PBE+U gives monoclinic thallium iron nickel oxide (Tl2FeNiO4) (space group C2/c) a maximum local spin moment of 3.710 Bohr magnetons. PBE+U predicts that tavorite-type FO4PV has a mean atomic volume of 12 Å3/atom. DFT-PBEsol gives Ru2GeSi (space group P21/m) a formation energy per atom of -0.4 eV per atom. DFT-PBEsol predicts that orthorhombic calcium titanium tin oxide (Ca2TiSnO6) (space group Pmm2) (under 4 GPa) has a me* of 1.12 mₑ. DFT-PBE predicts that monoclinic zirconium titanium platinum silicide (ZrTi2PtSi4) (space group Pm) (uniaxial strain ε = +1.5% along [010]) has a N(E) within ~0.2 eV of EF of 0.449 states/eV per atom, a strain energy of 1.116 meV per atom and a uniaxial stress (tension positive) of 1.682 GPa. DFT-PBE gives InGaPSb (space group Pmm2) (-2.4% biaxial strain in the (100) plane) a wavenumber of the lowest-lying optical phonon at the Brillouin zone centre (negative if imaginary) of 48.52 cm-1. GW (G0W0 from PBE) predicts that monoclinic barium strontium titanium oxide (BaSrTi2O6) (space group Pm) has a calculated lowest direct band-gap energy E_dir of 3.892 eV. Experiment gives BaSrTi2O6 (alloy, Pm-3m) a smallest direct gap of 3.96 eV (film, optical transmittance). GW (G0W0 from PBE) gives hexagonal AlB3N4 (space group P-6m2) (under 8 GPa) a calculated band gap of 4.7 eV. EAM (force field) predicts that rhombohedral Mo-Al compound Mo6Al7 (space group R-3m) (uniaxial strain ε = +0.8% along [11-20]) has a mean atomic volume of 16 Å3/atom. RPBE gives CaY6Ag (space group P-6m2) a N(E) within ~0.2 eV of EF of 1.993 states/eV per atom. PET-OMAD-S+D3(BJ) (machine-learned potential) gives trigonal Ga7InSSe7 (space group P3m1) a mean atomic volume of 23 Å3/atom. DFT (LDA) predicts that tetragonal Pt-Ni compound PtNi2 (space group I4/mmm) has a mean atomic volume of 12 Å3/atom.